Within MS-B86bl, the (100) surface of BaNi3P2 (C2/m) (13.2 Å film) is found to have a work function φ of 3.03 eV.
Within HSEsol, the GaPdRuZr(100) surface (I-4m2, #119) (6.3 Å thick film) is found to have a work function φ of 4.10 eV.
Within MACE-MPA-0 (machine-learned potential), In2Sc3Y3N8 (P2/m, #10) is found to have a K_0 of 166 GPa.
the Al3CuIr2Hf3(10-10) surface (P-62m, #189) (18.6 Å thick film) was studied in v2-sregTM, where its work function φ equals 4.21 eV.
BaNd2CoO5 (Immm) was studied in PBEsol, where its average DOS within approximately ±0.2 eV of the Fermi level equals 1.061 states/eV per atom, its spin polarisation in the vicinity of the Fermi level equals 73.29 % and its maximum atom-resolved spin moment equals 2.794 μB. Measurements on it find an ordered moment of 3.08 μB (for Co, 1.5 K, neutron powder diffraction).
Cd substituting for Al in ScIn2Al2N5 (Imm2) (1 in 10) was studied in PBEsol, where its substitution energy E_sub equals 5.12 eV.
A neutral Se vacancy (next to 1 In and 3 Mg) in Mg2CuInSe4 (Cm) (32-atom cell, from the pure elements) was studied in r2SCAN+D3(BJ)-ATM, where its E_form equals 3.55 eV.
Within TM, a neutral vacant Au site in CuAuY2Si2 (P-6m2, #187) (24 atoms/cell) is found to have an average DOS within approximately ±0.4 eV of the Fermi level of 0.454 states/eV per atom.
Neutral Nb on the Ta site (8-fold site) in ordered Ta1.5Nb0.5Mo (P4/mmm, #123) (24 atoms/cell) was studied in HSE06, where its average DOS within approximately ±0.4 eV of the Fermi level equals 0.834 states/eV per atom.
Within rVV10+SOC, the UB2C(001) surface (Pmma, #51) (4.1 Å thick film) is found to have a computed VBM–CBM gap of 0.00 eV. As measured, bulk UB2C (β, rhombohedral, R-3m) has a band gap of 0 eV (a metal, no gap).
the SnCdK2S4(100) surface (C2, #5) (17.7 Å thick film) was studied in LDA, where its electron affinity equals 4.03 eV.
Within HSE06, the TlNa2PS4(100) surface (I-42m, #121) (10.6 Å thick film) is found to have an electron affinity of 2.84 eV.
Sc2Zn (Pnma) was studied in PBEsol, where its average DOS within approximately ±0.4 eV of the Fermi level equals 0.866 states/eV per atom.
MoNb2Ti (Fm-3m, #225) was studied in LDA, where its average DOS within approximately ±0.2 eV of the Fermi level equals 1.507 states/eV per atom and its average Fermi velocity equals 4.438 10⁵ m/s.
A neutral vacant La site in YLaO3 (P-6m2, #187) (30-atom host supercell, chemical potentials taken from the elemental phases) was studied in PBEsol, where its E_form equals 10.53 eV.
Al2AsSb (R-3m) was studied in PBEsol, where its average DOS within approximately ±0.4 eV of the Fermi level equals 0.346 states/eV per atom.
Within LDA, perovskite ScYO3 is found to have a computed largest energy gap near the Fermi level of 4.425 eV and a computed highest occupied to lowest unoccupied eigenvalue gap of 4.425 eV. Experimentally, ScYO3 (amorphous) has a band gap of 6.0 eV (film).
Within r2SCAN, ordered Li2BaAs0.5P1.5 (Amm2, #38) is found to have a K_0 of 45 GPa.
SnAuPt6 (P4/mmm, #123) was studied in HISS, where its average DOS within approximately ±0.4 eV of the Fermi level equals 0.658 states/eV per atom.
Within r2SCAN, ordered In0.25Ga0.75P0.75As0.25 (Amm2, #38) is found to have an a of 3.969 Å, a length of lattice vector b of 7.951 Å and a lattice constant c of 11.26 Å.
Within HSE06, SnZrPb2O6 (R3, #146) is found to have an E_f of -2.02 eV per atom.
Within r2SCAN+SOC, the (11-20) surface of InSn2Te3 (P-3m1) (4.4 Å film) is found to have a work function φ of 4.13 eV.
Pb substituting for Bi in YTl2BiS4 (P2/m) (1 in 4) was studied in WC (remark: doubtful: it includes the strain energy of another functional's geometry), where its substitution energy E_sub equals 0.42 eV.
Pd4Lu (I4/m, #87) was studied in HISS, where its average DOS within approximately ±0.4 eV of the Fermi level equals 0.264 states/eV per atom.